Formula & Symmetry & Case & observed & Functional & Remark & Result \\
\hline
InGa$_{2}$AlS$_{6}$ & Cm, monoclinic & - & - & rSCAN & - & calculated band-gap energy 1.41 eV \\
ordered SnS$_{0.5}$Se$_{1.5}$ & - & ultrathin sheet & - & DFT-PBE & doubtful & IP 6.06 eV \\
In$_{2}$CO & R$\bar{3}$m, rhombohedral & - & - & SevenNet-l3i5 (machine-learned potential) & - & lowest zone-center optical phonon frequency (negative if imaginary) -101.5 cm^-1 \\
HfV$_{2}$O$_{6}$ & C2, monoclinic & - & - & PET-OMat-S (machine-learned potential) & - & bulk modulus 9 GPa \\
3R-NbSe$_{2}$ & R3m, rhombohedral & - & volume 21.62 Å³/atom (diffraction) & optB88-vdW & - & atomic volume 23.0 Å³ per atom \\
Li4Cl3Br & P4/mmm & - & - & PW91 & - & calculated band-gap energy 3.43 eV \\
RbCaBr$_{3}$ & Pm$\bar{3}$m, cubic & - & - & DFT-r2SCAN & - & E$_{form}$ -2.30 eV per atom \\
CoC$_{2}$N$_{2}$S$_{2}$ & - & ultrathin sheet & - & DFT-PBE & - & largest atomic spin magnetic moment 0.749 μB \\
TiTaSi4 & F222 & at 8 GPa & - & DFT-PBE & - & longest center-to-vertex distance in the Ti coordination polyhedron 3.183 Å; relative change in volume ΔV/V$_{0}$ -4.430 % \\
Ga$_{3}$NAs$_{2}$ & P3m1, trigonal & uniaxial strain ∥ [0001]: -1% & - & DFT-PBE & - & lattice parameter along the a axis 3.817 Å; lattice parameter c 9.287 Å; density 5.287 g/cc; average nearest-neighbor distance ⟨d$_{NN}$⟩ 2.228 Å; shortest N nearest-neighbour distance 1.955 Å; longest center-to-vertex distance in the N coordination polyhedron 1.955 Å \\
YLiSi & P$\bar{6}$2m, hexagonal & -1.2% (0001) biaxial strain & - & DFT-PBEsol & - & energy relative to the unstrained structure 2.206 meV per atom; half-trace of the in-plane stress tensor (compression negative) -1.426 GPa \\
Nb$_{2}$W$_{2}$As$_{3}$P$_{5}$ & Cm, monoclinic & uniaxial strain ∥ [010]: +1% & - & DFT-PBEsol & - & atomic volume 15.9 Å³ per atom \\
GeScSbTe$_{4}$ & - & ultrathin sheet & - & DFT (LDA) & doubtful: so small a gap may close between the k-points & calculated band-gap energy 0.04 eV \\
Al$_{4}$PAs$_{2}$Sb & P3m1, trigonal & - & - & DFT-PBE & - & G$_{H}$ 36.49 GPa; polycrystalline Young's modulus (Hill) 92.00 GPa; elastic constant C$_{11}$ 117.1 GPa; elastic constant C$_{12}$ 41.74 GPa; elastic constant C$_{13}$ 30.63 GPa \\
Er$_{2}$CuAl$_{3}$ & R$\bar{3}$m, rhombohedral & uniaxial strain ∥ [0001]: +1.6% & - & DFT (LDA) & - & atomic volume 18.1 Å³ per atom \\
ScAlBi$_{2}$ & R3m, rhombohedral & - & - & PET-OMat-S (machine-learned potential) & - & G$_{H}$ 6.39 GPa; polycrystalline Young's modulus (Hill) 18.07 GPa; elastic constant C$_{11}$ 46.73 GPa; elastic constant C$_{12}$ 24.82 GPa; elastic constant C$_{13}$ 27.98 GPa; elastic constant C$_{33}$ 66.95 GPa \\
CdSnS$_{2}$ & P4/nmm, tetragonal & under 2 GPa pressure & - & rVV10 & - & near-Fermi-level density of states (DOS, window half-width ≈ 0.2 eV) 0.164 states/eV per atom \\
MgSc$_{2}$PbO$_{6}$ & Imm2, orthorhombic & - & - & DFT-PBEsol & - & electron effective mass 0.37 m₀ \\
CrFeO$_{3}$ & R32, rhombohedral & +2.25% biaxial (11$\bar{2}$0) strain at constant perpendicular cell length & - & DFT-PBE & - & magnetic moment 0.00 Bohr magnetons per atom \\
ordered Cd$_{0.25}$Zn$_{0.75}$O & Cm, monoclinic & -1% (100) biaxial strain & - & DFT-PBEsol & doubtful: the gap is so narrow that the bands may be inverted & hole effective mass (harmonic mean over directions) 0.191 m₀ \\
diamond (C) & - & -1% (001) biaxial strain & unstrained C (diamond, Fd-3m): electron mass 0.386 m_e (single crystal, conductivity, time-resolved cyclotron resonance) & DFT-r2SCAN & - & electron effective mass 0.37 m₀ \\
Cs$_{4}$GaVAs$_{4}$ & I222, orthorhombic & - & - & PET-OMat-S (machine-learned potential) & - & atomic volume 37.5 Å³ per atom \\
Ca$_{2}$LaVO$_{6}$ & P2$_{1}$/c, monoclinic & - & - & DFT-r2SCAN & - & magnetic moment 0.00 Bohr magnetons per atom \\
Na2MnCl4 & Pbam & -1.5% uniaxial strain along [001] & unstrained Na2MnCl4 (Pbam): volume 22.66 Å³/atom (diffraction) & DFT-PBE & - & atomic volume 23.1 Å³ per atom \\
LaNiAg & P$\bar{6}$2m, hexagonal & - & - & DFT (LDA) & - & calculated band-gap energy 0.00 eV \\
Ge2AlTaO6 & P4/mmm & - & - & DFT-PBEsol & - & atomic volume 11.4 Å³ per atom \\
In$_{2}$Cd & I4/mmm, tetragonal & at the lattice parameters of Hg$_{2}$Cd & - & PBE+D4 & doubtful & mean Fermi velocity ⟨v$_{F}$⟩ 12.81 10⁵ m/s \\
wurtzite-stannite Cu$_{2}$ZnSnS$_{4}$ & - & - & Cu2ZnSnS4 (I-4): density 4.404 g/cm³ (single crystal) & DFT-r2SCAN & - & lattice parameter along the a axis 7.606 Å; b-axis lattice constant 6.613 Å; lattice parameter c 6.305 Å; density 4.602 g/cc; average nearest-neighbor distance ⟨d$_{NN}$⟩ 2.316 Å; smallest separation between any tin atom and another atom 2.428 Å \\
Mg$_{2}$Zn$_{2}$S$_{3}$Se & P3m1, trigonal & - & - & DFT-PBE & - & lowest zone-center optical phonon frequency (negative if imaginary) 45.38 cm^-1 \\
AgNiCu$_{2}$Al$_{4}$ & Pmmm, orthorhombic & - & - & LDA (VWN) & - & near-Fermi-level density of states (DOS, window half-width ≈ 0.2 eV) 0.229 states/eV per atom \\
Pb5STe4 & I4/mmm & -1.5% biaxial strain in the (001) plane & - & GFN1-xTB (tight binding) & - & atomic volume 27.9 Å³ per atom \\
HfTiC & R3m, rhombohedral & - & - & SCAN & - & near-Fermi-level density of states (DOS, window half-width ≈ 0.2 eV) 0.607 states/eV per atom; mean Fermi velocity ⟨v$_{F}$⟩ 3.274 10⁵ m/s \\